DFT results

hexagonal ILa [No. 194] by PBEsol -> elastic constant C13 38.65 GPa, elastic constant C33 92.89 GPa, elastic constant C44 56.95 GPa, Poisson's ratio (Hill average) 0.220, longitudinal speed of sound in a polycrystal 3.753 km/s, transverse speed of sound in a polycrystal 2.249 km/s
AgAl [P63/mmc] by PBEsol -> elastic constant C13 70.23 GPa, elastic constant C33 204.4 GPa, elastic constant C44 33.89 GPa, Drude plasma energy (mean over directions) 7.144 eV, Drude plasma energy (in the basal plane) 7.289 eV, Drude plasma energy (along c) 6.846 eV
tetragonal IrNbRu2 [No. 123] by PBEsol -> elastic constant C13 242.5 GPa, elastic constant C33 445.8 GPa, elastic constant C44 227.9 GPa, Drude plasma energy (mean over directions) 7.368 eV, Drude plasma energy (in the basal plane) 7.299 eV, Drude plasma energy (along c) 7.503 eV
hcp Hf [No. 194], external pressure of 1.5 GPa by PBEsol -> elastic constant C13 78.23 GPa, elastic constant C33 213.5 GPa, elastic constant C44 51.20 GPa, Poisson's ratio (Hill average) 0.297, longitudinal speed of sound in a polycrystal 3.743 km/s, transverse speed of sound in a polycrystal 2.013 km/s [lab value: Hf (P63/mmc) at ambient pressure: C33 = 196.9 GPa (single crystal, 300 K), C44 = 55.7 GPa (single crystal, 300 K), longitudinal speed of sound = 3671 m/s; Hf (hcp, P63/mmc) at ambient pressure: Poisson's ratio = 0.289, transverse speed of sound = 2000 m/s; Hf (α, hcp, P63/mmc) at ambient pressure: C13 = 66.1 GPa (single crystal, 298 K, adiabatic)]
ZrSiC2 [P3m1] by PBEsol -> elastic constant C13 132.0 GPa, elastic constant C33 226.4 GPa, elastic constant C44 32.36 GPa, Poisson's ratio (Hill average) 0.357, longitudinal speed of sound in a polycrystal 7.200 km/s, transverse speed of sound in a polycrystal 3.394 km/s
rhombohedral C2SiTi [No. 160] by PBEsol -> elastic constant C13 102.4 GPa, elastic constant C33 376.7 GPa, elastic constant C44 26.93 GPa, Poisson's ratio (Hill average) 0.341
ZnCS3 [R-3c] by PBEsol -> elastic constant C13 40.52 GPa, elastic constant C33 78.13 GPa, elastic constant C44 19.21 GPa, Poisson's ratio (Hill average) 0.319, longitudinal speed of sound in a polycrystal 5.445 km/s, transverse speed of sound in a polycrystal 2.809 km/s
tetragonal Hf2Li [No. 139] by r²SCAN -> elastic constant C13 41.27 GPa, elastic constant C33 36.21 GPa, elastic constant C44 41.47 GPa, Drude plasma energy (mean over directions) 3.615 eV, Drude plasma energy (in the basal plane) 3.698 eV, Drude plasma energy (along c) 3.444 eV
Li3As [P63/mmc] by PBEsol -> elastic constant C13 2.78 GPa, elastic constant C33 94.76 GPa, elastic constant C44 22.16 GPa, Poisson's ratio (Hill average) 0.165, longitudinal speed of sound in a polycrystal 5.575 km/s, transverse speed of sound in a polycrystal 3.532 km/s
α-alane (AlH3), external pressure of 10 GPa by PBEsol -> elastic constant C13 47.94 GPa, elastic constant C33 177.6 GPa, elastic constant C44 78.20 GPa, Poisson's ratio (Hill average) 0.181, longitudinal speed of sound in a polycrystal 9.586 km/s, transverse speed of sound in a polycrystal 5.983 km/s
HfSnS4 [I-4] by PBEsol -> elastic constant C13 14.10 GPa, elastic constant C33 29.56 GPa, elastic constant C44 10.88 GPa, Poisson's ratio (Hill average) 0.248, longitudinal speed of sound in a polycrystal 2.184 km/s, transverse speed of sound in a polycrystal 1.264 km/s
rhombohedral AsB2Sb [No. 160], uniaxially strained by +1.5% along [0001] by PBEsol -> elastic constant C13 32.34 GPa, elastic constant C33 271.9 GPa, elastic constant C44 88.89 GPa, energy relative to the unstrained cell 2.992 meV/atom, uniaxial stress, positive in tension 4.047 GPa, Poisson's ratio (Hill average) 0.158